Calculated properties

formula  symmetry  system  method  remark  result  measured
PdPtSi  P63mc, hexagonal  -  PET-OMat-S (machine-learned potential)  -  VRH shear modulus G 60.43 GPa; Hill-averaged Young's modulus 161.2 GPa; C11 271.0 GPa; C12 150.0 GPa; C13 130.1 GPa; C33 163.8 GPa  -
YNi2Sb  P63/mmc, hexagonal  -  LDA (VWN)  -  mean density of states in a window of roughly ±0.4 eV centred on EF 0.664 states/eV per atom  -
Cu2GeSSe2  Cmc21, orthorhombic  -  r2SCAN meta-GGA  -  E_f -0.32 eV/atom  -
Sc2NAs  R-3m, rhombohedral  -  vdW-DF-cx  doubtful: it includes the strain energy of another functional's geometry  E_f -1.72 eV/atom  -
Zr2PtCo3Si2Ge2  Pm, monoclinic  superlattice, 2/2 stacking  MS0  doubtful: it includes the strain energy of another functional's geometry  E_f -0.70 eV/atom  -
BaBiN3  Pm-3m  -  HSE06 hybrid DFT  -  calculated energy gap 0.00 eV  -
K6OSe2  P-3m1, trigonal  -  mBJ  -  effective mass of electrons 0.43 mₑ  -
CdI2-type SiS2  -  -  RPA@r2SCAN  -  E_f -0.79 eV/atom  SiS2 (Ibam): formation enthalpy -250 kJ/mol (298 K, thermochemical tables)
ZnHg2TeSe2  Cmc21, orthorhombic  -  Stillinger-Weber (force field)  -  bulk modulus B0 55 GPa  -
Mn2Co4SiGe  P4/mmm  1 + 1 superlattice  r2SCAN meta-GGA  -  net magnetization 1.25 μ_B/atom  -
Ti6HfAl  P-3m1  2 + 2 superlattice  r2SCAN meta-GGA  -  E_f -0.12 eV/atom  -
Ca2In2S5  -  sheet, two layers, parallel, S over a deeper S  r2SCAN+rVV10  -  E_vac − E_VBM 5.90 eV  -
Ag2AuIn  P3m1  -  PET-OMAD-S (machine-learned potential)  -  bulk modulus B0 100 GPa  -
TaTiSi4  F222, orthorhombic  superlattice, 1/1 stacking  HSE06 hybrid DFT  -  mean density of states in a window of roughly ±0.4 eV centred on EF 0.217 states/eV per atom  -
Zr2CdC  Cmcm, orthorhombic  -  r2SCAN meta-GGA  -  volume per atom 17.8 Å³/atom  -
Th2CuAgAs2O2  P-4m2, tetragonal  -  SevenNet-l3i5 (machine-learned potential)  -  C11 162.1 GPa; C12 106.4 GPa; C13 64.68 GPa; C33 123.2 GPa; C44 -14.82 GPa  -
Al3BiTe2  I4/mmm, tetragonal  -  SCAN  doubtful: it includes the strain energy of another functional's geometry  E_f -0.10 eV/atom  -
ordered Mo1.5W1.5Ge  R32, rhombohedral  superlattice, 1/1 stacking  r2SCAN meta-GGA  -  E_f 0.01 eV/atom  -
CoNi3Se2S2  Cmm2, orthorhombic  superlattice, 1/1 stacking  MGGAC  -  net magnetization 0.16 μ_B/atom  -
TaMo3  Fm-3m, cubic  -  OFR2  doubtful: it includes the strain energy of another functional's geometry  E_f -0.11 eV/atom  -
chalcopyrite CdSiP2  -  -  LMBJ  -  effective mass of electrons 0.37 mₑ  -
KRbBr2F2  Cmme, orthorhombic  superlattice, 2/2 stacking  GW (G₀W₀@r2SCAN)  -  calculated energy gap 5.48 eV  -
Gd4BiSbO4  Pmmn  2 + 2 superlattice  r2SCAN meta-GGA  -  net magnetization 2.80 μ_B/atom  -
ordered AlSb0.5As0.5  Cmmm, orthorhombic  superlattice, 1/1 stacking  DFT (PBEsol)  doubtful  static dielectric constant κ 12.3  -
ordered In0.5Al0.5Sb  P63mc, hexagonal  -  SCAN  -  mean density of states in a window of roughly ±0.4 eV centred on EF 0.341 states/eV per atom  -
CdHgSn2Se2  Pccm, orthorhombic  superlattice, 1/1 stacking  SCAN  doubtful  mean density of states in a window of roughly ±0.4 eV centred on EF 0.161 states/eV per atom  -
K6OSeS  P3m1, trigonal  superlattice, 1/1 stacking  r2SCAN meta-GGA  -  strong-absorption onset (α = 10 μm⁻¹) 3.341 eV; reflectivity at 589 nm 11.38 %; RI at 589 nm 2.018; 589 nm extinction coefficient 0.001; RI at 193 nm 1.556; 193 nm extinction coefficient 1.552  -
ordered Hf0.5Zr0.5Ge2  C2/m, monoclinic  superlattice, 2/2 stacking  r2SCAN meta-GGA  -  mean density of states in a window of roughly ±0.4 eV centred on EF 0.291 states/eV per atom  -
ZnGa2Se2S2  Cmm2, orthorhombic  superlattice, 1/1 stacking  HSE06 hybrid DFT  doubtful  harmonic mean of the directional hole effective masses 0.614 mₑ  -
MgZrCo2Ni2  Imm2, orthorhombic  superlattice, 1/1 stacking  HISS  doubtful: the cells may be in different spin or electronic states, so their differences needn't come from the stated change  mean density of states in a window of roughly ±0.4 eV centred on EF 0.257 states/eV per atom; spin polarization near the Fermi level 40.97 %; largest atomic spin magnetic moment 1.770 μ_B  -
MgIrRuCoC  Pmmm, orthorhombic  superlattice, 1/1 stacking  DFT (PBEsol)  -  average distance from Ir to its 2 nearest neighbors 2.004 angstrom  -
WIr2Pt2  P4/m, tetragonal  superlattice, 1/1 stacking  DFT (PBEsol)  -  E_f -0.17 eV/atom  -